Simulation summary

[r2SCAN+D3(BJ)] InGa3AsSb3 in No. 6: volume = 28.4 Å³/atom
[DFT (PBEsol)] ordered Zr0.5Ti0.5Al3 in No. 123: volume = 16.1 Å³/atom
[PET-OMAD-S (machine-learned potential)] chalcopyrite copper aluminium disulphide, +3% biaxial strain in the (110) plane: volume = 18.7 Å³/atom; vs experiment: unstrained CuAlS2 (I-42d): volume = 18.57 Å³/atom (diffraction)
[hybrid DFT (HSE06)] Co2Pd3Pt3 in Fmmm: volume = 14.6 Å³/atom
[rMS-RPBEl] Hf4PtPd intermetallic in No. 123: volume = 19.1 Å³/atom
[DFT (PBEsol)] chalcopyrite magnesium germanium diphosphide, +2.4% uniaxial strain along [001]: volume = 22.1 Å³/atom
[MACE-MPA-0 (machine-learned potential)] BaLaN (barium lanthanum nitride) in No. 129 (remark: doubtful: it relaxed to a cell whose proportions differ from the given one's by over 8%): volume = 34.6 Å³/atom
[DFT-LDA] NaCaSeCl in No. 160: volume = 23.5 Å³/atom
[GFN1-xTB (tight binding)] r-boron nitride, at 1.5 GPa: volume = 8.5 Å³/atom; vs experiment: BN (F-43m) at ambient pressure: volume = 5.91 Å³/atom (diffraction)
[DFT (r2SCAN)] EuMg2Ag intermetallic in No. 63: volume = 25.5 Å³/atom
[SevenNet-l3i5 (machine-learned potential)] ReO3-type aluminium trifluoride: volume = 12.0 Å³/atom; vs experiment: AlF3 (R-3c): volume = 10.92 Å³/atom (diffraction)
[BEEF-vdW] LaInGe (lanthanum indium germanide) in No. 156: volume = 28.1 Å³/atom